Calculated properties

With r²SCAN, we obtain for In3AlZn2Y6 (space group I4mm) a volume of 24.7 Å³ per atom. Calculations on InGa2AlAs4 (space group Amm2) (-1% uniaxial strain along [100]) with PET-OMat-S (machine-learned potential) (remark: without LO-TO splitting) yield a top optical phonon of 336 cm⁻¹. Calculations on InAl3P4 (space group Pmm2) (on the lattice of InAl3As4) with HISS (remark: without LO-TO splitting) yield a top optical phonon of 403 cm⁻¹. Calculations on Ta4Mo3 (space group P6/mmm) with MS1 yield a density of states within about 0.2 eV of the Fermi level of 0.887 states/eV per atom. With DFT-LDA, we obtain for Zn3MgS2Se2 (space group R3m) (uniaxial strain ε = -1% along [0001]) a theoretical smallest direct gap of 1.353 eV. Calculations on monoclinic wolframite-type WCuO4 with r²SCAN (remark: not the ground state) yield a net moment of 0.17 μB per atom. Experiment gives Ba2NH (R-3m) a volume of 23.97 Å³/atom (293 K, diffraction). With vdW-DF-cx, we obtain for Ba2NH (space group P-3m1) a volume of 22.4 Å³ per atom. In the lab, SiP (Cmc21) at ambient pressure shows a volume of 20.64 Å³/atom (293 K, diffraction). With r2SCAN+rVV10, we obtain for SiP (space group R3m) (at 2 GPa) a volume of 19.4 Å³ per atom. Calculations on GaCd2NaSe4 (space group I-42m) with rev-vdW-DF2 yield a volume of 28.6 Å³ per atom. With r²SCAN, we obtain for NaLa5S8 (space group I-4) a theoretical band gap of 2.33 eV. With DD-r2SCANH, we obtain for IrKS2 (space group P-3m1) a theoretical band gap of 2.32 eV. With r2SCAN+SOC, we obtain for BiY2La2Sb (space group Imma) a density of states within about 0.4 eV of the Fermi level of 0.897 states/eV per atom and an energy of mixing from LaYBi and LaYSb in the P4/nmm structure of 1.855 meV/atom.